K2YF5 (Pnma): calculated and measured properties

Volume: experiment: 16.20 Å³/atom (293 K, diffraction) | calculated: r2SCAN 15.93 Å³/atom